{"compound": "monoclinic HgV2O6", "space_group": "C2/m, no. 12", "method": "r2SCAN+rVV10", "mean atomic volume [A^3/atom]": 12.0, "observed": "HgV2O6 (Pbca): volume = 11.69 Å³/atom (293 K, diffraction)"}
{"compound": "tetragonal Ru3Si", "space_group": "P4/mmm, no. 123", "method": "DFT-r2SCAN", "mean atomic volume [A^3/atom]": 13.0}
{"compound": "rhombohedral Mg3Al2O6", "space_group": "R-3m, no. 166", "method": "DFT-r2SCAN", "mean atomic volume [A^3/atom]": 9.9}
{"compound": "monoclinic BaCa11C24", "space_group": "Pm, no. 6", "method": "r2SCANh", "mean atomic volume [A^3/atom]": 16.7}
{"compound": "triclinic Ba7Cu8PtSi16O48", "space_group": "P1, no. 1", "method": "DFT-HSE06", "mean atomic volume [A^3/atom]": 13.9}
{"compound": "monoclinic Ba8CoFe3S16", "space_group": "Pm, no. 6", "method": "r2SCAN+rVV10", "mean atomic volume [A^3/atom]": 25.3}
{"compound": "tetragonal BaCoSi", "space_group": "P4/nmm, no. 129", "method": "DFT-r2SCAN", "mean atomic volume [A^3/atom]": 25.9}
{"compound": "orthorhombic SrCaPd", "space_group": "Pnma, no. 62", "method": "DFT-r2SCAN", "mean atomic volume [A^3/atom]": 29.8}
{"compound": "double perovskite Ca3WO6", "method": "DFT-r2SCAN", "mean atomic volume [A^3/atom]": 12.8, "observed": "volume = 12.91 Å³/atom (diffraction)"}
{"compound": "MnRh2Ga2Al2", "space_group": "P4mm", "method": "DFT-r2SCAN", "mean atomic volume [A^3/atom]": 14.9}
{"compound": "hexagonal Ca3(BO3)As", "space_group": "P6_3/mmc, no. 194", "method": "DFT-r2SCAN", "mean atomic volume [A^3/atom]": 16.8}
{"compound": "rhombohedral Ag16PdTa14WO48", "space_group": "R-3, no. 148", "method": "r2SCANh", "mean atomic volume [A^3/atom]": 12.0}
{"compound": "tetragonal In2SeS2", "space_group": "I4_1/amd, no. 141", "method": "DFT-r2SCAN", "mean atomic volume [A^3/atom]": 24.6}
{"compound": "rhombohedral UV30C30H", "space_group": "R-3, no. 148", "method": "DFT-r2SCAN", "mean atomic volume [A^3/atom]": 9.1}
{"compound": "cubic BaCaBi6", "space_group": "Fm-3m, no. 225", "method": "DFT-r2SCAN", "mean atomic volume [A^3/atom]": 32.4}
{"compound": "rhombohedral ThSc3Zr6Pt7Au3Pb7Sn3", "space_group": "R3m, no. 160", "method": "r2SCAN+rVV10", "mean atomic volume [A^3/atom]": 22.7}
{"compound": "rhombohedral Sc5Mg2Hf2Ga4B16", "space_group": "R-3m, no. 166", "method": "DFT-r2SCAN", "mean atomic volume [A^3/atom]": 11.3}
{"compound": "orthorhombic Ga2P2HF", "space_group": "Pmn2_1, no. 31", "method": "r2SCAN+rVV10", "mean atomic volume [A^3/atom]": 17.7}
{"compound": "orthorhombic Zr4AlN2", "space_group": "Cmcm, no. 63", "method": "DFT-r2SCAN", "mean atomic volume [A^3/atom]": 15.8}
{"compound": "monoclinic Cu2CdGeSeS3", "space_group": "Cm, no. 8", "method": "DFT-r2SCAN", "mean atomic volume [A^3/atom]": 20.6}
{"compound": "tetragonal TaNi13Pd2Al4", "space_group": "P4/mmm, no. 123", "method": "DFT-r2SCAN", "mean atomic volume [A^3/atom]": 11.7}
{"compound": "tetragonal LiMg2Pd2", "space_group": "I4/mmm, no. 139", "method": "DFT-r2SCAN", "mean atomic volume [A^3/atom]": 16.0}
{"compound": "rhombohedral Zn3BeS4", "space_group": "R3m, no. 160", "method": "DFT-HSE06", "mean atomic volume [A^3/atom]": 18.6}
{"compound": "monoclinic Co8OsO4(SO4)7", "space_group": "Pm, no. 6", "method": "r2SCAN+U", "mean atomic volume [A^3/atom]": 11.4}
{"compound": "Ba2SrZrH2O4", "space_group": "P21/c", "method": "DFT-r2SCAN", "mean atomic volume [A^3/atom]": 16.5}
{"compound": "orthorhombic WF6", "method": "r2SCAN+rVV10", "mean atomic volume [A^3/atom]": 13.5, "observed": "volume = 14.36 Å³/atom (diffraction)"}
{"compound": "tetragonal Lu3Y4Pd4", "space_group": "I4/mmm, no. 139", "method": "DFT-r2SCAN", "mean atomic volume [A^3/atom]": 23.7}
{"compound": "tetragonal Li2CaZrF8", "space_group": "I-4, no. 82", "method": "HSEsol", "mean atomic volume [A^3/atom]": 11.2}
{"compound": "trigonal Cs2Ti6O6N3", "space_group": "P-3, no. 147", "method": "DFT-r2SCAN", "mean atomic volume [A^3/atom]": 20.2}
{"compound": "hexagonal NaZr2N3", "space_group": "P6_3/mmc, no. 194", "method": "DFT-r2SCAN", "mean atomic volume [A^3/atom]": 13.0}
{"compound": "stannite Cu2ZnSiTe4", "space_group": "I-42m", "method": "DFT-r2SCAN", "mean atomic volume [A^3/atom]": 26.6}
{"compound": "monoclinic WMoO6", "space_group": "P2_1/m, no. 11", "method": "r2SCAN+rVV10", "mean atomic volume [A^3/atom]": 12.3}